First-principles data

compound	space group	system	method	remark	result	experiment
NbTi4N5	C2/m	neutral boron interstitial defect (B_i), 30-atom host supercell, chemical potentials taken from the elemental phases	LDA	doubtful: it includes the strain energy of another functional's geometry	formation energy 3.52 eV	-
Ir3V	Pm-3m	neutral hydrogen interstitial defect (H_i), V-rich limit, 32-atom supercell	PBEsol	-	formation energy 0.44 eV	-
FeS	-	free-standing 2D crystal	PBE	-	calculated energy band gap 0.00 eV	-
Al2B2SbP3	Fmm2	-	LDA	doubtful: it includes the strain energy of another functional's geometry	alloy formation enthalpy from the P-4m2 parent compounds AlBSb2 and AlBP2 46.11 meV/atom	-
GaInP2	R-3m	-	PBE	-	formation enthalpy 0.00 eV per atom	-
Pt2MoW	Pmm2	gold replacing platinum (AuPt) (site 1 of 2), 25% Au substitution	rSCAN	-	mean density of states in a window of roughly ±0.4 eV centred on EF 0.606 states/eV per atom	-
GeC7	P-43m	-	mBJ	-	calculated largest energy gap near the Fermi level 3.178 eV; calculated gap between the highest occupied and lowest unoccupied levels 3.178 eV	-
Ta3HfO8	C2/m	-	PBEsol	-	mean density of states in a window of roughly ±0.4 eV centred on EF 0.439 states/eV per atom	-
hcp Mg	-	-	PBE+D3(BJ)	-	mean density of states in a window of roughly ±0.2 eV centred on EF 0.375 states/eV per atom; average Fermi velocity 9.942 10⁵ m/s	-
MoW3Se4Te4	Pm	arsenic replacing tellurium (AsTe) (site 3 of 4), 1 of 8 replaced	r2SCAN+rVV10	-	unit-cell edge length a 6.108 angstrom; unit cell dimension b 3.392 angstrom; lattice constant c 13.68 angstrom; average nearest-neighbor distance at the 3-coordinate dopant site 2.607 angstrom; relative change in volume per atom -3.891 %	-
BN	P-6m2	-	vdW-DF	-	V/N 9.5 Å³ per atom	BN (F-43m): volume 5.91 Å³/atom (diffraction)
RbSbF6(11-20)	R-3	3.9 Å thick film	HSEsol	-	electron affinity χ 3.31 eV	-
zinc-blende ZnS	F-43m	(110) surface, 5.8 Å film	r²SCAN	-	calculated lowest direct bandgap 2.909 eV	bulk ZnS (zincblende, F-43m): band gap 3.66 eV (300 K)
TiGeSi	-	(001)-oriented film, approximately 9 Å thick, indexed in the unit cell of the ordered structure	vdW-DF-cx	-	work function 3.67 eV	-
Cd6S3Se2Te	Cm	neutral S-on-Se antisite (site 2 of 2), 36-atom cell, from the pure elements	PBEsol	-	formation energy -0.12 eV	-
α-cristobalite-like CO2	-	-	HSE06@PBE	-	calculated energy band gap 9.02 eV	-
LiZrSiP	P4/nmm	-	LDA	-	incompressibility 113 GPa	-
Sb4S3Se3	Pmc21	sheet, 2 layers	PBE+D3(BJ)	-	average nearest-neighbor distance 2.610 angstrom; thickness t measured between outermost atomic centres 10.77 angstrom; average interlayer distance d 5.709 angstrom	-
Sb2Se3	-	free-standing 2D crystal	PBEsol	-	unit-cell edge length a 3.970 angstrom; unit cell dimension b 9.968 angstrom; average nearest-neighbor distance 2.691 angstrom; thickness t measured between outermost atomic centres 6.008 angstrom; average nearest-neighbor distance around Se (CN = 3) 2.805 angstrom	-
ZnO	P42/mnm	neutral oxygen self-interstitial (O_i), in-plane strain: +3% biaxial, plane: (001), cell size: 32 atoms, μ_O at the O-rich limit	r2SCAN+rVV10	-	formation energy 1.08 eV	-
In3P2As	Imm2	(010) surface, 19.2 Å film	PBE+D3(BJ)	doubtful: it includes the strain energy of another functional's geometry	surface energy 0.79 J/m^2	-
CeLaO2Te	I4mm	-	PBE+U	-	net spin moment 0.20 μB per atom	-
AlCuCo(11-20)	P3m1	5.3 Å thick film	MACE-MPA-0 (machine-learned potential)	-	surface energy 1.49 J/m^2	-
AlN	-	free-standing 2D crystal	r²SCAN	-	electron affinity χ 2.09 eV	-